Computed values

tetragonal BaPtSi3 in I4mm, tetragonal (-1.5% uniaxial strain along [001]) was studied in PBEsol, where its frequency of the lowest Γ-point optical mode (negative values denote imaginary frequencies) equals 118.1 1/cm. rutile GeO2 (+0.75% uniaxial strain along [001]) was studied in PBEsol, where its frequency of the lowest Γ-point optical mode (negative values denote imaginary frequencies) equals 153.4 1/cm, its average high-frequency dielectric constant equals 4.443 and its polarization-averaged long-wavelength refractive index equals 2.108. Experimentally, unstrained GeO2 (P42/mnm) has an electronic permittivity of 4.1 (in the basal plane). Experimentally, unstrained GeO2 (crystalline, 6-coordinated Ge, P42/mnm) has a refractive index of 2.016 (at 589 nm, mean over crystal directions if anisotropic). AlMoN2 in P-3m1 (on the lattice of VMoN2) was studied in PET-OMat-S (machine-learned potential), where its frequency of the lowest Γ-point optical mode (negative values denote imaginary frequencies) equals 216.1 1/cm. Within MACE-MPA-0 (machine-learned potential), rhombohedral Sn3GeO8 in R-3, rhombohedral is found to have a frequency of the lowest Γ-point optical mode (negative values denote imaginary frequencies) of 88.45 1/cm. tetragonal ScH2F in P4/mmm, tetragonal was studied in PET-MAD-S 1.6 (machine-learned potential), where its frequency of the lowest Γ-point optical mode (negative values denote imaginary frequencies) equals -184.9 1/cm. Fe2Pt2Co3 in I4/mmm was studied in MACE-MPA-0 (machine-learned potential), where its frequency of the lowest Γ-point optical mode (negative values denote imaginary frequencies) equals 57.54 1/cm. gray antimony (Sb) (+1% uniaxial strain along [11-20]) was studied in PBE, where its frequency of the lowest Γ-point optical mode (negative values denote imaginary frequencies) equals 104.2 1/cm. Within r2SCAN, hexagonal MoSn2 in P6222, hexagonal is found to have a frequency of the lowest Γ-point optical mode (negative values denote imaginary frequencies) of 86.89 1/cm. A sheet of GeSe (+2.25% biaxial strain in its plane) was studied in PBE, where its frequency of the lowest Γ-point optical mode (negative values denote imaginary frequencies) equals 13.85 1/cm. orthorhombic Pb2HfTiO6 in Amm2, orthorhombic was studied in SevenNet-0 (machine-learned potential), where its frequency of the lowest Γ-point optical mode (negative values denote imaginary frequencies) equals 29.67 1/cm. hexagonal NaO in P-62m, hexagonal was studied in PBEsol, where its frequency of the lowest Γ-point optical mode (negative values denote imaginary frequencies) equals 148.3 1/cm, its average high-frequency dielectric constant equals 2.506, its polarization-averaged long-wavelength refractive index equals 1.583 and its extraordinary minus ordinary refractive index equals 0.136. tetragonal SrC2 was studied in PBE, where its frequency of the lowest Γ-point optical mode (negative values denote imaginary frequencies) equals 179.6 1/cm and its average high-frequency dielectric constant equals 3.547.